Computed values

Within HSEsol, KNaCr2Se4 [C2/m] (spins alternating (001) planes) is found to have a calculated energy gap of 1.65 eV.
Hf3SnO8 [No. 38] (lattice parameters set to Hf3TiO8 values) was studied in DFT-PBEsol (remark: doubtful), where its harmonic average of the effective mass of holes over crystal directions equals 1.323 m0.
Measurements on unstrained MgTe (F-43m) find a band gap of 3.6 eV. MgTe [P63mc] (+1% uniaxial strain along [11-20]) was studied in HSE06@PBE, where its calculated minimum direct band gap equals 3.220 eV.
In experiments on W6Ni6C (Fd-3m), a = 10.896 Å (powder, 295 K, X-ray diffraction). eta-carbide W6Ni6C was studied in DFT-PBE, where its lattice parameter along the a axis equals 10.91 Å.
Measurements on Cd0.75Hg0.25Te (alloy, F-43m) find an optical gap of 1.03 eV (film, electrodeposited, annealed at 300 C, optical absorption). Within optB88-vdW, ordered Cd0.75Hg0.25Te [No. 6] (uniaxial strain ε = +3% along [010]) (remark: doubtful: the gap is so narrow that the bands may be crossed or inverted) is found to have a calculated minimum direct band gap of 0.092 eV.
In the lab, unstrained TiO2 (anatase, I41/amd) shows a highest zone-centre phonon of 639 cm⁻¹ (powder, Raman). anatase TiO2 (uniaxial strain ε = +2% along [001]) was studied in DFT (LDA) (remark: without LO-TO splitting), where its highest-frequency Γ mode without LO–TO splitting equals 652 cm⁻¹.
Within DFT-PBEsol, BaGe [No. 63] (+2% strain along the [001] axis, no transverse cell relaxation) is found to have a N(EF) of 0.333 states/eV per atom, a strain-induced change in total energy of 2.076 meV/atom and a σ (uniaxial, tension positive) of 1.191 GPa.
Measurements on AlSb (zincblende, F-43m) find a formation enthalpy of -50.2 kJ/mol (300 K). Within TPSS, wurtzite AlSb is found to have a formation energy of -0.13 eV per atom.